DFT results

Within r²SCAN, In1 Nb1 O6 Sr2 (P2_1/c) is found to have a unit-cell edge length a of 5.734 Å, a b of 5.769 Å and a length of lattice vector c of 9.932 Å. Measurements on it find a = 5.735, b = 5.742 Å (neutron powder diffraction, on the paper's own axes).
Within GGA-PBEsol, a neutral Mo vacancy (VMo) in C3 Cr1 Mo1 W1 (P3m1) (24 atoms/cell) (remark: doubtful: the average over energy may be far from the value at the Fermi level itself, and can even change the other way) is found to have a density of states N(E) averaged over approximately E_F ± 0.4 eV of 0.319 states/eV per atom.
An Ag-for-Rh substitution (AgRh) in Al4 Rh1 Si2 Sr1 (P4/mmm) (25% Ag doping) was studied in MS-PBEl, where its density of states N(E) averaged over approximately E_F ± 0.4 eV equals 0.244 states/eV per atom.
Within r2SCAN+rVV10, Tl substituting for Cd in a sheet of CdBr2 (1 in 12) is found to have an electron affinity χ of 5.94 eV.